Computed values

15R-SiC in R3m was studied in revTPSS, where its computed smallest direct gap equals 3.095 eV. Experiment gives SiC (3C, F-43m) a smallest direct gap of 6.0 eV (298 K).
Within DFT (LDA), ordered W0.5Mo0.5S0.5Te1.5 in #156 is found to have a computed smallest direct gap of 0.643 eV.
Within PBE+U, TaSbO5 in #10 is found to have a computed smallest direct gap of 1.229 eV.
Within PBE0@PBE, ordered CdS0.8Se0.2 in #8 (+1% biaxial strain in the (010) plane) is found to have a computed smallest direct gap of 2.356 eV.
WZrO5 in #107 was studied in DFT-PBE, where its computed smallest direct gap equals 1.424 eV.
α-GeTe in R3m was studied in HSE06+SOC, where its computed smallest direct gap equals 0.899 eV.
Within DFT-HSE06, magnesite (MgCO3) in #167 is found to have a computed smallest direct gap of 7.660 eV.
Within HSEsol, Ge2Sc2Te5 in #164 (+3% uniaxial strain along [1-100], other dimensions held) is found to have a computed smallest direct gap of 1.050 eV.
In2ScYN4 in #8 (+4.5% shear strain between [001] and [010]) was studied in DFT-PBEsol, where its computed smallest direct gap equals 1.245 eV.
wurtz-stannite SnCdLi2S4 (+1.5% biaxial strain in the (010) plane) was studied in revPBE, where its computed smallest direct gap equals 2.056 eV. In the lab, unstrained SnCdLi2S4 (Pmn21) shows a band gap of 3.26 eV (powder, diffuse reflectance).
InCuSe2 in #156 was studied in B3LYP (remark: doubtful: the k-mesh, or the interpolation on it, may be too coarse), where its computed smallest direct gap equals 0.443 eV. Experiment gives InCuSe2 (chalcopyrite, I-42d) a band gap of 1.04 eV (single crystal, 300 K, spectroscopic ellipsometry).
Within BLYP, a two-dimensional structure of ReVS4 (+1% biaxial strain in its plane) is found to have a computed smallest direct gap of 1.234 eV.
Pb2SnS3 in #71 (+4.5% biaxial strain in the (001) plane) was studied in DFT-HSE06 (remark: doubtful: the gap is so narrow that the bands may be crossed or inverted), where its computed smallest direct gap equals 0.414 eV.
B6N5P in #146 was studied in GW (G0W0 from PBEsol), where its computed smallest direct gap equals 5.235 eV.
Within PBE0, ordered InP0.5As0.5 in #115 is found to have a computed smallest direct gap of 1.120 eV.
hexagonal BaTiO3 in P63/mmc (+2% uniaxial strain along [1-100]) was studied in WC, where its computed smallest direct gap equals 1.735 eV. When unstrained BaTiO3 (tetragonal, P4mm) is measured, the smallest direct gap is 3.05 eV (single crystal, 298 K, from k^2 extrapolation, optical absorption edge).